Simulation summary

* chalcopyrite copper aluminum sulfide: DFT-PBEsol C33 123.2 GPa, C44 49.58 GPa, ν (Hill average) 0.326, longitudinal acoustic velocity (polycrystalline average) 6.252 km/s, aggregate shear-wave velocity VS 3.180 km/s, θD from the mean sound velocity 404.3 K
* InAlN2 in P3m1, +1.6% biaxial strain in the (0001) plane: DFT-PBEsol C33 301.2 GPa, C44 65.05 GPa, E_strain 6.219 meV per atom, mean in-plane stress σ∥ (positive = tensile) 4.768 GPa, ν (Hill average) 0.284, longitudinal acoustic velocity (polycrystalline average) 6.810 km/s
* dihafnium silicide (Hf2Si) in No. 140: DFT-PBEsol C33 287.1 GPa, C44 127.5 GPa, ν (Hill average) 0.216, longitudinal acoustic velocity (polycrystalline average) 4.984 km/s, aggregate shear-wave velocity VS 2.999 km/s, θD from the mean sound velocity 375.8 K
* C40 chromium disilicide: DFT-PBEsol C33 439.4 GPa, C44 160.2 GPa, ν (Hill average) 0.187, longitudinal acoustic velocity (polycrystalline average) 9.166 km/s, aggregate shear-wave velocity VS 5.688 km/s, θD from the mean sound velocity 825.0 K; vs expt.: C33 385.2 GPa (single crystal), C44 149.1 GPa (single crystal), Poisson's ratio 0.16 (single crystal), Debye temperature 793 K (single crystal, from elastic constants, from the single-crystal elastic constants of Nakamura)